Within HSE06, BGe2As in I-42d is found to have a calculated bandgap energy of 0.66 eV.

Experiment gives Ag3Sn (Pmmn) a band gap of 0 eV (a metal, no gap). epsilon-Ag3Sn in Pmmn was studied in r2SCAN+D3(BJ)-ATM, where its calculated bandgap energy equals 0.00 eV.

Within PBEsol, VCrB2 in Amm2 (3 + 3 superlattice) is found to have a calculated bandgap energy of 0.00 eV.

Within r2SCAN+D3(BJ), a nanosheet of GeP (germanium monophosphide) (two layers, parallel, P over P) is found to have a calculated bandgap energy of 1.14 eV.

Lu6Al2CO in P4/mmm (2 + 2 superlattice) was studied in r2SCAN-L, where its calculated bandgap energy equals 0.00 eV.

Within LDA, a nanosheet of SnAsSe3 (two layers, parallel, Se over a deeper Se) is found to have a calculated bandgap energy of 0.00 eV.

Experiment gives TmPdSb (F-43m) a band gap of 0.09 eV (single crystal, Arrhenius fit of resistivity). TmPdSb in F-43m was studied in HSE06 (remark: doubtful: the run may have ended in a false, metastable or unconverged electronic or spin state), where its calculated bandgap energy equals 0.00 eV.

AlB2 (aluminium diboride) in P6/mmm was studied in OFR2, where its calculated bandgap energy equals 0.00 eV.

MoSi2-type Ti2Zn was studied in PBEsol+DMFT, where its calculated bandgap energy equals 0.00 eV.

Within evGW@r2SCAN, PNCl2 (phosphorus nitride dichloride) in Cmc21 is found to have a calculated bandgap energy of 8.36 eV.

Within HSE06, In2BrCl in Pmmn (4 + 4 superlattice) is found to have a calculated bandgap energy of 1.56 eV.

TaNi3AlGa in Pmmm (1 + 1 superlattice) was studied in PBEsol, where its calculated bandgap energy equals 0.00 eV.